First-principles data

Calculations on AgLa2Pd4Sb3 [P-4m2] with HSE06 yield an electronic DOS in a window of about ±0.4 eV centered on the Fermi energy of 0.301 states/eV per atom. With HSE06, we obtain for the neutral V_Ga defect in CuGa2Sc2 [P4/mbm] (supercell of 30 atoms) an electronic DOS in a window of about ±0.4 eV centered on the Fermi energy of 0.466 states/eV per atom. With r2SCAN+rVV10, we obtain for Mo3Se4Te4V [P1] an electronic DOS in a window of about ±0.4 eV centered on the Fermi energy of 0.377 states/eV per atom, a spin polarization near EF of -10.27 % and a maximum site-projected spin moment of 0.912 μB. With LDA, we obtain for AsCu2SSe2 [Cmc21] an electronic DOS in a window of about ±0.4 eV centered on the Fermi energy of 0.529 states/eV per atom. With r2SCAN+D3(BJ), we obtain for P substituting for S (site 2 of 4) in Hf2S2SeTe [P1] (1 in 8) an electronic DOS in a window of about ±0.4 eV centered on the Fermi energy of 0.206 states/eV per atom. With PBEsol+SOC, we obtain for L12 FeNi3 an electronic DOS in a window of about ±0.4 eV centered on the Fermi energy of 0.910 states/eV per atom, a maximum site-projected spin moment of 2.862 μB and a largest magnitude of the atomic orbital moment μL of 0.056 μB. When it is measured, the ordered moment is 2.75 μB (for Fe, neutron diffraction). With LDA, we obtain for CSb2Sc2Y2 [I4/mmm] an electronic DOS in a window of about ±0.4 eV centered on the Fermi energy of 0.718 states/eV per atom. Calculations on the Ta_Nb defect in HfMo2N4Nb [P3m1] (1-in-4 replacement) with HSE06 yield an electronic DOS in a window of about ±0.4 eV centered on the Fermi energy of 0.377 states/eV per atom. With r2SCAN, we obtain for the Bi_Nb defect (site 2 of 2) in Hf3N7Nb2Zr2 [R3m] (25% Bi doping) an electronic DOS in a window of about ±0.4 eV centered on the Fermi energy of 0.321 states/eV per atom. Calculations on Ag substituting for Pt in Pt2B [P63/mmc] (1 in 16) with PBEsol yield an electronic DOS in a window of about ±0.4 eV centered on the Fermi energy of 0.464 states/eV per atom. Calculations on Al5AsInN5 [P3m1] with PBEsol+D3(BJ) yield an electronic DOS in a window of about ±0.4 eV centered on the Fermi energy of 0.116 states/eV per atom. Calculations on the neutral V_Rh defect in Al5RhY [P4/mmm] (supercell of 56 atoms) with r2SCAN (remark: doubtful) yield an electronic DOS in a window of about ±0.4 eV centered on the Fermi energy of 0.248 states/eV per atom.